Calculated properties

Bi1 Ta3 (P4/mmm, no. 123) by r2SCAN+rVV10 -> volumetric mass density 14.73 g/cc, cohesion energy 6.87 eV atom⁻¹, electronic density of states at the Fermi level N(EF) 0.815 per eV per atom
magnesium telluride (MgTe) (P4₂/mmc, no. 131) by r2SCAN+rVV10 -> average volume per atom 34.4 Å³ per atom; vs experimental value: MgTe (P63mc): volume 33.00 Å³/atom (diffraction)
Gd2 O5 Ru1 (C2/m, no. 12) by r²SCAN -> E_f -2.80 eV atom⁻¹
ordered Rb₀.₇₅K₀.₂₅BF₄ (P2₁/m, no. 11) by r²SCAN -> bulk modulus B 21 GPa
Cu2 O6 W1 (Pbcn, no. 60) by r²SCAN -> E_f -1.26 eV atom⁻¹
Ni1 O5 Sr3 (P4/mmm, no. 123) by r²SCAN -> bulk modulus B 115 GPa
Ge3 La3 Sc1 (Pbam, no. 55) by r²SCAN (remark: the magnetic order is undecided) -> max. atomic moment 0.28 μB, magnetisation μ0M 0.04 T, absolute value of the spin polarization at EF 0.00 %, energy of the lowest non-ferromagnetic order relative to the ferromagnetic state 1 meV per magnetic atom
ZrCo3Ge3 (Pnma) by r²SCAN -> volumetric mass density 8.25 g/cc, energy relative to competing phases 57 meV per atom, cohesion energy 4.81 eV atom⁻¹, electronic density of states at the Fermi level N(EF) 0.10 per eV per atom
cubic antiperovskite Ca₃PN by r²SCAN -> E_f -1.22 eV atom⁻¹
Ge3 Mg1 Mn4 (Amm2, no. 38) by r²SCAN -> E_f -0.18 eV atom⁻¹
Y2C (P-3m1) by r²SCAN -> magnetization M 0.00 μB/atom
magnesium selenide (MgSe) (I-43m, no. 217) by diffusion Monte Carlo on cohesion (with LDA's fixed nodes) -> DMC atomization energy per atom 3.43 eV atom⁻¹; vs experimental value: MgSe (phase not stated): cohesive energy 662 kJ/mol (heats of formation)
O1 Sc1 Zn1 (P3, no. 143) by r²SCAN (remark: the magnetic order is undecided) -> magnetization M 0.02 μB/atom
B2 Mn1 V2 (P4/mbm, no. 127) by r²SCAN -> magnetization M 0.00 μB/atom
thallium(I) oxide (Tl₂O) (P-3m1, no. 164), (01-13) facet by r2SCAN+rVV10 -> surface energy γ 0.30 J m-2
Co3 Fe7 Ge1 O16 Zn1 (P1, no. 1) by r2SCAN+U -> magnetization M 0.46 μB/atom